crystal & space group & system & theory & remark & result & experiment \\
\hline
tetragonal chromium disilicide(110) surface & No. 139 & 6.5 Å film & PW91 & doubtful & work function Φ 4.19 eV & CrSi2 (P6222): work function = 3.78 eV \\
tetragonal BiPb(110) surface & No. 123 & 4.9 Å film & DFT-PBE & - & density of electronic states g(E) within roughly 0.2 eV on either side of the Fermi level 0.466 states/eV per atom & - \\
Hg4ZnTe5 & R3m & - & DFT-r2SCAN & - & ΔE_f -0.25 eV per atom & - \\
Ca2Ti2MnO8 & C2/m & (110) surface, 5.2 Å film & optB88-vdW & - & VBM depth below vacuum 5.40 eV & - \\
tetragonal PdCo2Fe3 & No. 123 & - & LDA (VWN) & - & total magnetic moment per atom 2.00 μ_B/atom & - \\
anatase hafnium oxide(110) surface & - & 4.2 Å film & AM05 & - & specific surface energy 1.93 J/m² & - \\
monoclinic GaInTe2 & No. 6 & freestanding sheet, 2 layers & PBE+D3(BJ) & - & cleavage energy 0.32 J/m² & - \\
NaTiO2 & R3m & - & DFT-r2SCAN & - & density of electronic states g(E) within roughly 0.4 eV on either side of the Fermi level 0.483 states/eV per atom & - \\
V6Ni16Si7 & Fm-3m & Zn substituting for Si (site 2 of 2), 1 in 7 & MACE-MPA-0 (machine-learned potential) & - & substitutional energy 2.34 eV & - \\
monoclinic BiPTa2O4S4 & No. 8 & - & GLLB-SC & - & calculated bandgap 3.54 eV & - \\
Ba2IrO4 & I4/mmm & (001) surface, 19.6 Å film & DFT (LDA) & - & work function Φ 2.26 eV & - \\
ZrSi2-type hafnium disilicide & - & - & DFT-PBEsol & - & unit-cell edge length a 3.659 Å; unit-cell edge length b 14.39 Å; length of lattice vector c 3.642 Å; volumetric mass density 8.125 g cm⁻³; mean nearest-neighbour distance 2.558 Å; minimum nearest-neighbour distance 2.414 Å & a = 3.677, b = 14.55, c = 3.649 Å (X-ray diffraction, on the paper's own axes), density = 8.03 g/cm³ (theoretical density) \\
rhombohedral Zn3MgS3Se & No. 160 & In dopant on a Zn site (In_{Zn}) (next to 4 S), 1 in 12 & DFT-PBEsol & - & substitutional energy 1.64 eV & - \\
Ga3AlN4 & P3m1 & - & MACE-MPA-0 (machine-learned potential) & - & cell volume per atom 11.4 Å3/atom & - \\
tetragonal Tl2Pt & No. 140 & - & DFT (LDA) & - & density of electronic states g(E) within roughly 0.4 eV on either side of the Fermi level 0.430 states/eV per atom & - \\
CsCaBr3 & P63/mmc & neutral Br vacancy, 30-atom cell & DFT-r2SCAN & - & total spin moment per cell 1 Bohr magnetons; max. atomic spin moment m_s 0.076 Bohr magnetons & - \\
MgCdPCl & I212121 & Se substituting for P, 1 in 8 & PBE+D3 & - & calculated HOMO-LUMO energy gap ΔE_HL 0.000 eV & - \\
trigonal HgZnSTe(11-20) surface & No. 156 & 8.6 Å film & PBEsol+D3 & - & VBM depth below vacuum 5.58 eV & - \\
monoclinic Al4Ni3(001) surface & No. 12 & 9.0 Å film & DFT-PBE & - & density of electronic states g(E) within roughly 0.2 eV on either side of the Fermi level 0.561 states/eV per atom & - \\
rhombohedral TiHfC2(10-10) surface & No. 166 & 3.7 Å film & DFT-r2SCAN & - & VBM depth below vacuum 3.96 eV & - \\
monoclinic AlBN2(010) surface & No. 8 & 4.0 Å film & HSE06@PBE & - & electron affinity (EA) 3.21 eV & - \\
FeNiB2 & Pmn21 & (010) surface, 10.2 Å film & DFT-PBEsol & doubtful & density of electronic states g(E) within roughly 0.2 eV on either side of the Fermi level 0.663 states/eV per atom & - \\
tetragonal ScYN2(110) surface & No. 123 & 9.4 Å film & DFT-PBEsol & - & mean nearest-neighbour distance 2.229 Å; slab thickness between the outermost nuclei 7.132 Å; minimum nearest-neighbour distance 2.114 Å & - \\
rhombohedral GaInN2 & No. 160 & Pb dopant on a Ga site (Pb_{Ga}), 1 in 7 & PBE0 & doubtful: the moment doesn't fit the electron count, so bands are partly filled on this k-mesh & calculated width of the largest electronic gap close to E_F 0.299 eV; calculated HOMO-LUMO energy gap ΔE_HL 0.000 eV; total spin moment per cell 0.750 Bohr magnetons; max. atomic spin moment m_s 0.146 Bohr magnetons & In0.5Ga0.5N (alloy, wurtzite, P63mc): band gap = 1.75 eV (film, 295 K, optical absorption) \\
quartz (silica) & No. 154 & (0001) surface plane, 5.5 Å film & DFT-PBE & - & calculated bandgap 3.61 eV & bulk SiO2 (quartz, P3121): band gap = 9.0 eV (approximate) \\
monoclinic Pt2Ir2GeSi3 & No. 6 & As dopant on a Si site (As_{Si}) (site 2 of 3), 8.33% As & DFT-PBEsol & - & density of electronic states g(E) within roughly 0.4 eV on either side of the Fermi level 0.181 states/eV per atom & - \\
tetragonal CSi3 & No. 115 & neutral interstitial C (C_{i}), 32-atom cell, Si-rich & PBE+D3 & doubtful: it includes the strain energy of another functional's geometry & formation enthalpy 0.09 eV & - \\
1T-rhodium ditelluride & No. 164 & - & DFT (LDA) & - & density of electronic states g(E) within roughly 0.4 eV on either side of the Fermi level 0.523 states/eV per atom & - \\
Al4PN3 & - & freestanding sheet & revTPSS & doubtful: it includes the strain energy of another functional's geometry & ΔE_f -0.48 eV per atom & - \\
orthorhombic VTa2C3(001) surface & No. 71 & 18.5 Å film & DFT-PBE & - & density of electronic states g(E) within roughly 0.2 eV on either side of the Fermi level 0.514 states/eV per atom & - \\
O3-NaScO2 & R-3m & neutral Sc vacancy, 28-atom cell, from the pure elements & SevenNet-0 (machine-learned potential) & - & formation enthalpy 12.91 eV & - \\
monoclinic In2TeSe & No. 8 & freestanding sheet, 2 layers & r2SCAN+D3(BJ) & - & directionally averaged hole effective mass (harmonic mean) 2.846 m_0 & - \\